Computed values

| Compound | Symmetry | experiment | Theory | Result |
|---|---|---|---|---|
| ThFeSi | I41md, tetragonal | - | r2SCAN | calculated band gap 0.00 eV |
| FeRh2Zn | Fm-3m, cubic | - | r2SCAN | site magnetic moment (max.) 3.38 μB; saturation magnetisation μ_0M_s 0.97 T; absolute DOS spin polarization at EF 18 %; ferromagnetic stabilization energy relative to the lowest competing magnetic order 203 meV per magnetic atom |
| Mn2Te3O8 | C2/c, monoclinic | volume 15.67 Å³/atom (diffraction) | r2SCAN+U | cell volume per atom 15.9 Å³/atom |
| SrCN2 | I4/mcm, tetragonal | - | HSE06 | calculated lowest direct bandgap 4.47 eV; ρ_calc 3.78 g/cm^3; energy relative to competing phases 63 meV per atom |
| Gd2AuScO6 | P-1, triclinic | - | r2SCAN | site magnetic moment (max.) 6.85 μB; saturation magnetisation μ_0M_s 0.00 T; ferromagnetic stabilization energy relative to the lowest competing magnetic order -3 meV per magnetic atom |
| B4H4S6 | P1, triclinic | - | r2SCAN+D4 | net magnetization 0.00 Bohr magnetons per atom |
| Rb3NaBe4As4 | Cm, monoclinic | - | r2SCAN+rVV10 | ρ_calc 3.38 g/cm^3; atomisation energy per atom 3.13 eV/atom |
| Zr5B4Cl | P3m1, trigonal | - | PBE | energy relative to competing phases 23 meV per atom |
| CuS | I4/mmm, tetragonal | CuS (P63/mmc): volume 17.04 Å³/atom (diffraction) | PBE | cell volume per atom 17.5 Å³/atom |
| CdMn3O6 | R-3, rhombohedral | - | r2SCAN+U | cell volume per atom 10.8 Å³/atom |
| YAsOSe2 | P21/m, monoclinic | - | r2SCAN | ρ_calc 5.22 g/cm^3; energy relative to competing phases 13 meV per atom; atomisation energy per atom 4.74 eV/atom |
| YWB4 | Pbam, orthorhombic | - | r2SCAN | cell volume per atom 10.6 Å³/atom |
| LiCrV2O4 | P2/c, monoclinic | - | r2SCAN+U | net magnetization 0.00 Bohr magnetons per atom |
| SrLa2O3(O2) | P63/mmc | - | DD-r2SCANH with spin-orbit coupling | calculated band gap 6.05 eV |
| CsBr2F | Cmcm, orthorhombic | - | r2SCAN+rVV10 | net magnetization 0.00 Bohr magnetons per atom |
| K2TiO3 | Cmcm | - | r2SCAN+rVV10 | cell volume per atom 15.6 Å³/atom |